First-principles data

Q: What does GW (G0W0 from HSE06) give for IrPS (space group P213, #198) (+3.6% uniaxial deformation along [001], cell otherwise fixed)?
A: The calculated direct band gap is 3.200 eV.

Q: What does PET-MAD-S 1.6 (machine-learned potential) give for Mg2HgZnSe4 (space group P-4m2, #115)?
A: The elastic constant C44 is 26.39 GPa, the ν (Hill average) is 0.334, the polycrystalline longitudinal sound velocity is 3.864 km s⁻¹, the speed of sound (shear waves, polycrystal) is 1.930 km s⁻¹ and the Θ_D (elastic) is 217.0 K.

Task: estimate the PET-OMat-S (machine-learned potential) result for Ba4SSe3 (space group P4/mmm).
Answer: volume per atom 36.5 A^3/atom

Q: What does DD-PBE0 give for BeZnTe2 (space group R3m) (+1.5% biaxial strain in the (0001) plane)?
A: The calculated band gap is 2.66 eV.

Q: What does PET-MAD-S 1.6 (machine-learned potential) give for Mg2AuSn (space group P4/mmm, #123)?
A: The modulus of rigidity (Hill average) is 16.97 GPa, the E_Hill is 46.38 GPa, the elastic constant C11 is 81.23 GPa, the elastic constant C12 is 48.33 GPa, the elastic constant C13 is 47.69 GPa and the elastic constant C33 is 73.07 GPa.

Q: What does DFT (PBEsol) give for BaTa2F6 (space group P-31m, #162)?
A: The formation energy from the elements is -2.66 eV atom⁻¹.

Task: estimate the DFT (r2SCAN) result for WNbO4 (space group Imm2).
Answer: N(E) within ~0.2 eV of E_F 0.311 states/eV per atom

Task: estimate the PET-OMat-S (machine-learned potential) result for Cd6S5Te (space group Cm, #8).
Answer: lowest zone-center optical phonon frequency (negative if imaginary) 25.69 1/cm

Task: estimate the optB88-vdW result for delafossite YCuO2 (space group R-3m, #166) (+1% uniaxial deformation along [11-20]).
Answer: volume per atom 15.6 A^3/atom

Q: What does DFT (PBEsol) give for AuInSn2 (space group P4/mmm, #123)?
A: The modulus of rigidity (Hill average) is 10.48 GPa, the E_Hill is 29.63 GPa, the elastic constant C11 is 71.83 GPa, the elastic constant C12 is 52.85 GPa, the elastic constant C13 is 50.18 GPa and the elastic constant C33 is 65.21 GPa.

Task: estimate the hybrid DFT (HSE06) result for CuAgGaAlO4 (space group I-4) (remark: doubtful: the cell and its end members may not have kept one structure).
Answer: alloy formation enthalpy from the I-4 parent compounds Ag2GaAlO4 and Cu2GaAlO4 20.23 meV/atom

Q: What does DFT (PBEsol) give for CaMgTe2 (space group P4/mmm, #123)?
A: The highest Gamma-point phonon wavenumber of the calculated cell is 203.8 1/cm and the alloy formation enthalpy from the Fm-3m parent compounds CaTe and MgTe is 46.58 meV/atom.

Task: estimate the PET-MAD-S 1.6 (machine-learned potential) result for CaHg4S3Te2 (space group R3m, #160).
Answer: bulk modulus B_0 41 GPa

Task: estimate the DFT (PBEsol) result for CsPbInCl6 (space group P312) (-1.6% uniaxial strain along [11-20]).
Answer: volume per atom 36.1 A^3/atom

Task: estimate the optB88-vdW result for Cs2SnHgBr6 (space group R-3, #148) (+2.4% (0001) biaxial strain).
Answer: calculated direct band gap 1.128 eV

Task: estimate the r²SCAN+SOC result for YPd2AlGa2 (space group P-3m1).
Answer: formation energy from the elements -0.80 eV atom⁻¹

Q: What does DFT-LDA give for BaLu2O4 (space group Cmcm, #63) (remark: doubtful: it includes the strain energy of another functional's geometry)?
A: The formation energy from the elements is -3.63 eV atom⁻¹.

Task: estimate the revPBE0 result for defect chalcopyrite CdGa2Te4.
Answer: calculated direct band gap 2.596 eV

Task: estimate the HISS result for Al2B3As3Sb2 (space group Imm2, #44) (under 16 GPa pressure).
Answer: N(E) within ~0.2 eV of E_F 0.134 states/eV per atom

Q: What does r²SCAN+D3(BJ)-ATM give for SiO2 (space group C2221, #20) (applied [100]–[010] shear of +1.2%)?
A: The mean clamped-ion dielectric constant is 2.153 and the long-wavelength refractive index n_∞ averaged over polarisation directions is 1.467.
Measurements on unstrained SiO2 (amorphous, fused silica glass) find a refractive index of 1.458 (at 589 nm). Measurements on unstrained SiO2 (α-quartz, P3121) find an electronic permittivity of 2.4.

Task: estimate the HSE06+D3 result for NiO2 (space group P63mc, #186) (+1.5% biaxial strain in (0001), no Poisson relaxation) (remark: without LO-TO splitting).
Answer: maximum zone-center phonon frequency (no LO-TO splitting) 700 1/cm

Task: estimate the B3LYP result for PbCd3Se3Te (space group Pmm2, #25) (+3% biaxial strain in (010), no Poisson relaxation).
Answer: calculated band gap 2.27 eV

Q: What does QSGW give for MgTe (space group Fm-3m, #225) (under 1 GPa pressure)?
A: The calculated direct band gap is 3.745 eV.
Experimentally, MgTe (F-43m) at ambient pressure has a band gap of 3.6 eV.

Task: estimate the DFT (r2SCAN) result for RbReCl6 (space group R-3, #148) (+1% (10-10) biaxial strain) (remark: without LO-TO splitting).
Answer: maximum zone-center phonon frequency (no LO-TO splitting) 372 1/cm